r²SCAN+rVV10 gives Ag₂HgSnS₄ [No. 31] a volume of 24.3 Å³/atom.

r²SCAN gives BaSi₅PN₉ [No. 1] a volume of 11.7 Å³/atom.

PBE0 predicts that RbMn₂TcN₄ [No. 121] has a volume of 14.5 Å³/atom.

Measurements on FeCN2 (P63/mmc) find a volume of 10.87 Å³/atom (293 K, diffraction). GGA-PBE gives FeCN₂ [No. 194] a volume of 10.2 Å³/atom.

r²SCAN+D4 predicts that ordered Hg₀.₇₅Zn₀.₂₅I [No. 2] has a volume of 36.1 Å³/atom.

PBE0 predicts that CoScF₆ [No. 148] has a volume of 14.9 Å³/atom.

r²SCAN+rVV10 predicts that PtBrCl [No. 2] has a volume of 24.0 Å³/atom.

r²SCAN+rVV10 gives BrF2 [C2] a volume of 19.2 Å³/atom.